DFT results

DFT (PBEsol) gives CsVCl6 [F-43m] (remark: doubtful) a hole mass (harmonic mean over directions) of 2.137 m_e.

rVV10 predicts that C8H12O4 [P-1] (at 4 GPa) has a volume of 7.0 Å³ per atom. Experimentally, C8H12O4 (P-1) at ambient pressure has a volume of 8.54 Å³/atom (298 K, diffraction).